Computed values

We ran r2SCAN+rVV10, from the Fermi surface on Li2AgGe (space group R-3m) and found that its average plasma frequency ωp is 4.54 eV.

When CaZrB4 (space group P6/mmm) is calculated with r2SCAN meta-GGA, the ρph(300 K) along the best-conducting direction (r2SCAN) is 14.80 μΩ-cm, the r2SCAN electrical resistivity anisotropy ratio (max/min) is 1.53, the r2SCAN electron-phonon resistivity at 77 K in the Ziman approximation is 0.75 μΩ-cm, the r2SCAN phonon-limited TCR at 300 K is 0.539 % per K, the r2SCAN Drude scattering time τ at 300 K is 15.8 fs and the r2SCAN plasma frequency is 4.30 eV.

We ran r2SCAN meta-GGA on Ba5Au2O8 (space group I4/mmm) and found that its calculated density is 7.63 g/cm3, its energy above the lowest-energy combination of other phases is -20 meV atom⁻¹ and its cohesive energy per atom is 4.77 eV/atom.

We ran r2SCAN+rVV10 on Ba3WO3N2 (space group Cc) and found that its ΔEf is -2.2 eV/atom.

We ran HSE06 hybrid DFT on SrPbB8O14 (space group Pm) and found that its calculated Eg^dir is 6.82 eV and its calculated band gap with SOC is 5.59 eV.

We ran r2SCAN+rVV10 on antifluorite Rb2Se (space group Fm-3m) and found that its volume per atom is 42 Å3/atom. Measurements on Rb2Se (Fm-3m) find a volume of 42.97 Å³/atom (diffraction).

We ran time-dependent LDA on VMo11 (space group Immm) and found that its main EELS peak energy (TDDFT) is 24.6 eV.

We ran r2SCAN meta-GGA on KNa2TaO4 (space group P2/c) and found that its calculated energy band gap is 4.6 eV.